First-principles data

Compound & Space group & Case & Functional & Remark & Calculated band gap E_g [eV] & measured \\
\hline
cubic perovskite potassium magnesium fluoride & Pm-3m, no. 221 & -0.5% biaxial strain in the (110) plane & GW (G0W0 from PBE) & - & 11.14 & - \\
CaCu5-type YCo5 & - & -0.5% biaxial strain in the (0001) plane & DFT-LDA & - & 0.00 & - \\
TiMoVN3 & Imm2, no. 44 & at 3 GPa & r2SCAN meta-GGA & - & 0.00 & - \\
SrMn2BiO6 & I4mm & -3.6% uniaxial strain along [100] & HSE06 hybrid DFT & - & 0.00 & - \\
YInN2 & P4/mmm, no. 123 & - & RPBE & - & 0.00 & - \\
KSbSe2 & P2/c, no. 13 & -4.5% biaxial strain in the (100) plane, other dimensions held & DFT (PBE) & - & 0.92 & - \\
BaCdSn2 & Amm2 & - & DFT-LDA & - & 0.00 & - \\
K2TaSbO6 & Fm-3m, no. 225 & - & HSE06 hybrid DFT & - & 4.27 & - \\
cubic perovskite cesium germanium iodide & - & on the lattice of RbGeI3 & DFT (PBEsol) & - & 0.23 & unstrained CsGeI3 (perovskite): band gap = 1.6 eV \\
zinc silicon nitride & R3m, no. 160 & +1.6% biaxial strain in the (0001) plane, other dimensions held & mBJ & - & 0.97 & - \\
ScInAlN3 & P3m1, no. 156 & - & r2SCAN meta-GGA & - & 2.11 & - \\
ZrTiSn2S8 & C2/m, no. 12 & - & HSE03 & - & 0.81 & - \\
Cu2PbP2Cl2 & Fmm2 & - & WC & - & 0.00 & - \\
In2BiSbTe4 & C2/m, no. 12 & - & r2SCAN meta-GGA & - & 0.00 & - \\
La3Al & P63/mmc & on the lattice of Ce3Al & r2SCAN meta-GGA & - & 0.00 & unstrained La3Al (Pm-3m): band gap = 0 eV (a metal, no gap) \\
GeTiO4 & P6_3mc, no. 186 & - & GW (G0W0 from PBE) & - & 6.99 & - \\
PbSi7C8 & R3m, no. 160 & +1% biaxial strain in the (0001) plane & AM05 & doubtful: the gap is so narrow that the bands may be crossed or inverted & 0.03 & - \\
CoZn5O6 & Cm & - & PBEsol+U & not the ground state & 0.68 & - \\
Ga2Al2B3As7 & I-4m2, no. 119 & +2.4% uniaxial strain along [100] & DFT (PBEsol) & - & 0.36 & - \\
Fe2Pt3Co3 & P4mm, no. 99 & - & DFT (PBEsol) & - & 0.00 & - \\
ZnIn2S4 & Ama2 & - & DFT (PBEsol) & - & 1.25 & ZnIn2S4 (phase not stated): band gap = 2.2 eV \\
NaCl-type silver iodide & - & - & GW (G0W0 from PBE) & - & 1.31 & AgI (phase not stated): band gap = 2.82 eV \\
Ti3Si3N8 & P-6, no. 174 & - & WC & - & 1.92 & - \\
NaCuH2O2 & C2, no. 5 & - & PBE+D4 & - & 1.93 & - \\